DFT results

Crystal, Symmetry, System, Theory, Remark, Result, observed
MgZn5SiO8, Immm, on the lattice of Zn5CdSiO8, r2SCAN, -, calculated smallest direct gap 1.989 eV, -
Al2BaHfO6, "R-3, rhombohedral", -, r2SCAN, -, onset of strong absorption (10 per μm) 6.029 eV; reflectance at 589 nm 8.206 %; refractive index at 589 nm 1.803; extinction coefficient at 589 nm 0.000; refractive index at 193 nm 2.278; extinction coefficient at 193 nm 0.368, -
HfN4ScZr2, "P2/m, monoclinic", -, HSE06, -, formation energy -1.92 eV/atom, -
C16H11IO, "P1, triclinic", -, r2SCAN+D3(BJ), -, hole mass (harmonic mean over directions) 2.347 m_e, -
CoNi5Te8, "F-43m, cubic", -, PBEsol, -, density of states within about 0.4 eV of the Fermi level 0.617 states/eV per atom, -
scandium dioxide (ScO2), "C2/m, monoclinic", -1.2% biaxial strain parallel to (001), HSE12, -, calculated band gap 5.74 eV, -
MgTiGe2O7, C2, -, r2SCAN, -, calculated smallest direct gap 3.962 eV, -
Sr6Pt2Au, P-31m, +2.4% biaxial strain in the (0001) plane, r2SCAN, -, "energy relative to the unstrained cell 6.331 meV/atom; mean in-plane stress, positive in tension 1.054 GPa", -
blue gold (AuIn2), -, +3% biaxial strain parallel to (110), SCAN, -, volume 23.3 Å³/atom, unstrained AuIn2 (Fm-3m): volume = 22.91 Å³/atom (diffraction)
MnPd, "P4/mmm, tetragonal", at a pressure of 6 GPa, PBEsol+DMFT, not the ground state, largest lasting moment of a d shell in the paramagnet 3.881 μB; largest instantaneous moment of a d shell 3.975 μB, -
HgPbSe6Sn4, "P2/m, monoclinic", -, HSE06, doubtful: it includes the strain energy of another functional's geometry, formation energy -0.37 eV/atom, -
Cr2Pd9Ti, "P4/mmm, tetragonal", -, optPBE-vdW, -, density of states within about 0.4 eV of the Fermi level 1.005 states/eV per atom; spin polarisation near the Fermi level 42.88 %; largest spin moment on one atom 2.996 μB, -
AsLaRb, "Imm2, orthorhombic", -, LDA, doubtful: it includes the strain energy of another functional's geometry, formation energy -0.46 eV/atom, -
Au4CdNi, "P4/mmm, tetragonal", -, HSE06, -, density of states within about 0.2 eV of the Fermi level 0.289 states/eV per atom, -
Co2Cu3IrRh2, "Fmmm, orthorhombic", -, MACE-MPA-0 (machine-learned potential), without LO-TO splitting, highest zone-center phonon frequency 255 cm-1, -
U2RhIn8, P4/mmm, -, LDA, not the ground state; doubtful: it includes the strain energy of another functional's geometry, formation energy -0.09 eV/atom, -